Computed values

[r2SCAN+rVV10] TlAgCdSe2 (thallium silver cadmium selenide) (space group P21/c): density ρ = 7.32 g/cm^3, ΔE vs. competing phases = 29 meV atom⁻¹, crystal binding energy relative to isolated atoms = 2.89 eV per atom
[hybrid DFT (HSE06)] Cs-Sr-Tl-Pb compound Cs3SrTlPb3 (space group P21/m): theoretical minimum direct band gap = 0.50 eV
[DFT (r2SCAN)] ZrTiNi4Si4 (zirconium titanium nickel silicide) (space group P4/mmm): Ni d-band mismatch vs. Pd (occupied states) = 0.30 eV
[DFT (r2SCAN)] VGeAs (space group P21/m), NSP calculation: mean atomic volume = 15.8 Å³ per atom
[DFT (r2SCAN)] NaLi2NbO4 (space group I-42m): magnetization M = 0.00 μB/atom
[hybrid DFT (HSE06)] K2PbCl6 (potassium lead chloride) (space group P21/c): theoretical minimum direct band gap = 2.76 eV
[r2SCAN+U] V2O3 (vanadium oxide) (space group Pbcn): theoretical minimum direct band gap = 0.06 eV; vs expt.: V2O3 (C2/c): band gap = 0.6 eV (at an unstated temperature)
[DFT (r2SCAN)] NaAuSb (sodium gold antimonide) (space group P63/mmc): mean atomic volume = 24.7 Å³ per atom
[r2SCAN+rVV10] Sr2YRuO6 (strontium yttrium ruthenium oxide) (space group P21/c): maximum local magnetic moment = 1.59 Bohr magnetons, saturation magnetization = 0.00 T, ferromagnetic stabilization energy relative to the lowest competing magnetic order = -38 meV per magnetic atom; vs expt.: ordered moment = 1.85 μB (for Ru, at a low temperature)
[DFT (r2SCAN)] Sm2MnCrO6 (samarium manganese chromium oxide) (space group P21/c): mean atomic volume = 11.4 Å³ per atom
[r2SCAN+rVV10] AgBiSCl2 (space group Cmcm): mean atomic volume = 23.7 Å³ per atom; vs expt.: volume = 24.02 Å³/atom (diffraction)
[DFT (PBE)] C14 Be2W (space group P63/mmc): theoretical energy gap = 0.00 eV
[hybrid DFT (HSE06)] TlSbTeSe (space group Pm): theoretical minimum direct band gap = 0.74 eV
[DFT (r2SCAN)] UNiAs (uranium nickel arsenide) (space group P63/mmc): negative of the reaction energy with ice = 3.09 eV per molecule
[r2SCAN+rVV10] Hg3TcO6 (space group P-1): mean atomic volume = 17.4 Å³ per atom
[hybrid DFT (HSE06)] MgCePN (space group R-3m): theoretical minimum direct band gap = 1.75 eV